Calculated properties

Q: What does vdW-DF2 give for rhombohedral antimony tritelluride [R-3m, No. 166]?
A: The volume is 37.9 Å³ per atom.
In the lab, Sb2Te3 (R-3m) shows a volume of 31.24 Å³/atom (diffraction).

Task: estimate the LDA result for RbNaHgF6 [P312].
Answer: volume 17.4 Å³ per atom

Q: What does r²SCAN give for tetragonal Al1 Mo1 Ni6 [P4/mmm, No. 123]?
A: The volume is 11.3 Å³ per atom.

Q: What does r²SCAN+D4 give for chalcopyrite AgInSe2 [I-42d] (-3% uniaxial strain along [110])?
A: The volume is 27.5 Å³ per atom.
Measurements on unstrained AgInSe2 (I-42d) find a volume of 27.27 Å³/atom (diffraction).

Task: estimate the BLYP result for wurtzite MgTe [P63mc] (-2% uniaxial strain along [11-20]).
Answer: volume 36.0 Å³ per atom
Measurements on unstrained MgTe (P63mc) find a volume of 33.00 Å³/atom (diffraction).

Q: What does r²SCAN give for tetragonal Ge1 Si5 Sn4 [I-4m2, No. 119] (at 2 GPa)?
A: The volume is 25.3 Å³ per atom.

Task: estimate the r²SCAN+SOC result for orthorhombic Ge2 Pb1 Si2 [Imm2, No. 44].
Answer: volume 24.6 Å³ per atom

Q: What does r²SCAN give for orthorhombic Al1 Ga1 N2 [Pmc21, No. 26]?
A: The volume is 10.9 Å³ per atom.

Task: estimate the PET-OMat-S (machine-learned potential) result for tetragonal F4 Mg1 Rb1 Tl1 [I4mm, No. 107] (+1.2% biaxial strain in the (001) plane).
Answer: volume 17.4 Å³ per atom

Q: What does HSE06 give for tetragonal Ru1 Y3 Zn2 [P4/mmm, No. 123]?
A: The volume is 21.9 Å³ per atom.

Q: What does LDA give for trigonal Ge2 Se10 Sn3 [P-3m1, No. 164]?
A: The volume is 23.7 Å³ per atom.

Task: estimate the r²SCAN result for orthorhombic Mg2 N3 Ta1 [Cmc21, No. 36].
Answer: volume 13.2 Å³ per atom